trigonal ordered Cd0.75Hg0.25S0.25Te0.75 (space group P3m1, #156), -1% uniaxial deformation along [11-20]; HSE06; calculated energy band gap 0.33 eV
hexagonal SrPt2Cd3 (space group P6/mmm, #191); HSE06; volume 22.3 Å3/atom
Y2OsAgC (space group P4/mmm); r2SCAN; crystallographic density Dx 8.380 g/cc; average nearest-neighbour interatomic distance 2.406 Å; lattice parameter along the a axis 4.995 Å; unit-cell parameter c 3.874 Å; mean Os-site bond distance (CN = 2) 1.937 Å
orthorhombic Zr3SiSe (space group Cmcm, #63); PBEsol; volume 20.1 Å3/atom
hexagonal YMnPb (space group P63/mmc, #194); r2SCAN+rVV10; magnetic moment per atom 1.28 μB/atom
trigonal Hf2TiS6 (space group P-3m1, #164), (0001) plane strained biaxially by +2%; HSE06+D3; volume 22.4 Å3/atom
HfZrTi2N4 (space group Cmmm); PBEsol+DMFT; largest lasting magnetic moment of any d shell in the paramagnetic regime 0.173 μ_B; largest instantaneous d-shell moment m_inst 1.456 μ_B; quasiparticle mass enhancement 1.203
cubic HfSiO4 (space group F-43m, #216); mBEEF; volume 22.5 Å3/atom [measured: HfSiO4 (I41/amd): volume 10.73 Å³/atom (diffraction)]
tetragonal MgCd2WN4 (space group I-42m, #121); PBEsol; Debye temperature ΘD from the average sound velocity 345.2 K
triclinic CdGaAlSeS2Te (space group P1, #1); r2SCAN; volume 26.1 Å3/atom
trigonal Ga2AlPAs2 (space group P3m1, #156); PET-OMat-S (machine-learned potential); frequency of the lowest Γ-point optical mode (negative values denote imaginary frequencies) 53.63 cm^-1; direction-averaged lattice contribution to the thermal conductivity at 300 K 28.75 W/mK; phonon thermal conductivity perpendicular to the c-axis at 300 K 31.62 W/mK; κL along the c axis at 300 K 23.00 W/mK; lattice thermal conductivity (κxx + κyy + κzz)/3 at 300 K with one isotope per element 29.17 W/mK
orthorhombic ScZnGaAl (space group Pmmm, #47); HISS; polycrystalline transverse sound velocity 3.809 km/s; Debye temperature ΘD from the average sound velocity 488.6 K
hexagonal ReTe2 (space group P-6m2, #187); rVV10; volume 28.2 Å3/atom
trigonal Ba3Au2Hg2As4 (space group P-3m1, #164); PBEsol; volume 26.6 Å3/atom
cubic MnRuAuAl (space group F-43m, #216); AM05; volume 14.2 Å3/atom
hexagonal PdRuGe (space group P63/mmc, #194); MS1; near-Fermi-level density of states (DOS, window half-width ≈ 0.2 eV) 0.741 states/eV per atom
tetragonal Al3P2As (space group I-4m2, #119); HSE06@PBE; calculated minimum direct band gap 2.585 eV
monoclinic HgGaAsTe (space group Cm, #8); optB88-vdW; calculated energy band gap 0.00 eV
LuBO3 (space group Pmmn); PBEsol; arithmetic mean of the Voigt and Reuss shear moduli 38.71 GPa; VRH-averaged elastic modulus E 106.6 GPa; Poisson's ratio (Voigt–Reuss–Hill average) 0.377; polycrystalline longitudinal sound velocity 5.417 km/s; polycrystalline transverse sound velocity 2.408 km/s; Debye temperature ΘD from the average sound velocity 357.1 K
Ca3GeO (space group Imma), +0.75% biaxial strain in the (001) plane; HSE03; calculated energy band gap 0.47 eV [measured: Ca3GeO (Imma): optical gap 0.8 eV (from a Tauc plot for a direct gap, at room temperature, by diffuse reflectance, on a pressed powder)]
monoclinic Ti2MoTe6 (space group C2/m, #12); r2SCAN+SOC (remark: doubtful: it includes the strain energy of another functional's geometry); formation energy per atom -0.56 eV/atom
Ir4SbAs3Se4 (space group R3); WC; directionally averaged hole effective mass (harmonic mean) 0.458 m_e
tetragonal Zr3GeO8 (space group I-42m, #121), (110) plane strained biaxially by +1%; LDA; calculated energy band gap 3.91 eV
monoclinic Cu3InFe2S6 (space group C2, #5); PBEsol (remark: not the ground state); magnetic moment per atom 0.59 μB/atom